Formula; Symmetry; System; Functional; Remark; Result; experimental value
AgAl; P3m1; -; DFT-PBEsol; -; near-Fermi-level density of states (DOS, window half-width ≈ 0.4 eV) 0.286 states/eV per atom; -
HfNiGe; F-43m; (110) surface, 6.1 Å film; SevenNet-l3i5 (machine-learned potential); -; E_surf 1.6 J/m^2; -
Ru3CoNiAl5; P4mm; -; DFT (LDA); -; theoretical energy gap 0.0 eV; -
Ba4Bi2S; I4/mmm; -; DFT (LDA); -; conduction-band effective mass 0.34 m0; -
Ca3SiO5; P63mc; Al substituting for Si, 1 in 4; DFT-PBEsol; -; "theoretical max. energy gap near EF 3.001 eV; theoretical highest occupied to lowest unoccupied eigenvalue gap 0.000 eV"; -
CsKMgSnS4; I222; -; DFT-PBEsol; -; "harmonic average of the effective mass of holes over crystal directions 0.747 m0; Voigt–Reuss–Hill shear modulus 12.76 GPa; Young's modulus (Voigt–Reuss–Hill average) 32.65 GPa; ω_max(Γ) of the simulation cell 358.9 cm⁻¹; enthalpy of mixing ΔH_mix from the I-42m end members Cs2MgSnS4 and K2MgSnS4 11.19 meV per atom; Voigt-Reuss-Hill Poisson ratio ν_VRH 0.279"; -
La2PtCuGe4; Amm2; -; DFT-PBEsol; -; "near-Fermi-level density of states (DOS, window half-width ≈ 0.2 eV) 0.361 states/eV per atom; Voigt–Reuss–Hill shear modulus 49.24 GPa; Young's modulus (Voigt–Reuss–Hill average) 126.8 GPa; Voigt-Reuss-Hill Poisson ratio ν_VRH 0.288; speed of sound (longitudinal, polycrystalline) 4.403 km/s; transverse elastic wave velocity in the polycrystal 2.402 km/s"; -
Hf4SiC2; P21/m; -; DFT (r2SCAN); -; "cell parameter a 3.376 Å; length of lattice vector b 11.53 Å; c 5.799 Å"; -
MoRhCo2; P3m1; (11-20) surface plane, 8.0 Å thick; DFT (LDA); -; workfunction 4.2 eV; -
SrMg2Ag4; I4/mmm; (100) surface plane, 10.7 Å thick; r²SCAN+SOC; doubtful; near-Fermi-level density of states (DOS, window half-width ≈ 0.2 eV) 0.423 states/eV per atom; -
CoCrAs2; Pmn21; (100) surface plane, 5.2 Å thick; rMS-RPBEl; doubtful: it includes the strain energy of another functional's geometry; E_surf 1.3 J/m^2; -
Ti2Rh4Ni2B; I4/mmm; (101) surface plane, 4.4 Å thick; r²SCAN+rVV10; -; workfunction 5.2 eV; -
hexagonal perovskite cesium trichlorovanadate(II); -; (11-20) surface plane, 14.4 Å thick; HSEsol; not the ground state; theoretical energy gap 2.7 eV; -
In2PBi; I-42d; V_P (q = 0), 32-site supercell, all Δμ = 0 relative to the elemental phases; DFT (LDA); doubtful: it includes the strain energy of another functional's geometry; formation enthalpy 2.2 eV; -
Sc2IrAl; Fm-3m; Y_Sc, 1 out of 16; DFT (r2SCAN); -; "cell parameter a 6.600 Å; avg. dopant–NN distance (8 neighbors) 2.940 Å; per-atom volume change ΔV/V0 1.418 %"; -
K2LaO6At; Fm-3m; Se_At, 1 out of 4; hybrid DFT (HSE06); -; "net magnetic moment of the simulation cell (spin only) 1 μB; highest spin magnetic moment among all atomic sites 0.146 μB"; -
titanium(IV) oxide-II; Pbcn; (110) surface plane, 7.0 Å thick; HISS; -; theoretical energy gap 5.3 eV; TiO2 (Pbcn): band gap 3.18 eV (powder, nanostructure, valence-loss EELS and UV-VIS diffuse reflectance)
hafnium(IV) silicate; I41/amd; Al_Si, 25% Al doping; WC; doubtful: the moment doesn't fit the electron count, so bands are partly filled on this k-mesh; "theoretical max. energy gap near EF 5.253 eV; theoretical highest occupied to lowest unoccupied eigenvalue gap 0.000 eV"; undoped HfSiO4 (amorphous): band gap 6.0 eV
Ta2Nb4As3P3; Cm; -; rev-vdW-DF2; -; near-Fermi-level density of states (DOS, window half-width ≈ 0.4 eV) 0.260 states/eV per atom; -
Ta2Nb10Sn3As; Pmmm; Pb_Sn (next to 10 Nb and 2 Ta), 1 out of 6; DFT-PBEsol; -; substitutional energy 1.2 eV; -
6R-CaSi2; R-3m; -; DFT-PBEsol; -; average volume per atom 21 Å3/atom; CaSi2 (P-3m1): volume 22.25 Å³/atom (diffraction)
MgBi4O8; P-1; N_O (next to 3 Bi), 1 out of 16; DFT-PBEsol; -; "theoretical max. energy gap near EF 0.936 eV; theoretical highest occupied to lowest unoccupied eigenvalue gap 0.000 eV"; -
ScWN3; P21/m; (001) surface plane, 7.5 Å thick; MS2; doubtful: it includes the strain energy of another functional's geometry; E_surf 1.1 J/m^2; -
Zr3TaC2; P-3m1; -; DFT (r2SCAN); -; "near-Fermi-level density of states (DOS, window half-width ≈ 0.4 eV) 0.696 states/eV per atom; c11 323.5 GPa; c12 61.59 GPa; c13 62.24 GPa; c33 267.7 GPa; c44 3.20 GPa"; -
BaPd4Bi2; P42/mnm; Sb_Bi, 1 out of 8; r²SCAN+SOC; -; near-Fermi-level density of states (DOS, window half-width ≈ 0.4 eV) 0.535 states/eV per atom; -
LiNbO3-type MgTiO3; R3c; Fe substituting for Mg, 1 in 8; hybrid DFT (HSE06); -; "theoretical highest occupied to lowest unoccupied eigenvalue gap 2.155 eV; net magnetic moment of the simulation cell (spin only) 4 μB; highest spin magnetic moment among all atomic sites 3.596 μB"; -
Ni6Ge2Si; P-62m; (10-10) surface plane, 5.6 Å thick; HSE12s; doubtful: it includes the strain energy of another functional's geometry; E_surf 1.9 J/m^2; -
pyroxene SrCoGe2O6; -; (001) surface plane, 7.9 Å thick; DFT (r2SCAN); -; electron affinity (EA) 3.2 eV; -
KLaTi2O6; Imm2; neutral K-on-La antisite, 40-atom cell; DFT (r2SCAN); -; "net magnetic moment of the simulation cell (spin only) 2 μB; highest spin magnetic moment among all atomic sites 0.129 μB"; -
LaPt4In; F-43m; -; DFT (r2SCAN); -; near-Fermi-level density of states (DOS, window half-width ≈ 0.4 eV) 0.421 states/eV per atom; -
Ca2MnI6; -; V_Mn (q = 0) in a sheet, supercell size: 36 atoms; HISS; -; ionisation energy 7.3 eV; -
ScZnCrO4; Imma; -; hybrid DFT (HSE06); -; "theoretical max. energy gap near EF 4.439 eV; theoretical highest occupied to lowest unoccupied eigenvalue gap 4.439 eV; highest spin magnetic moment among all atomic sites 2.582 μB"; -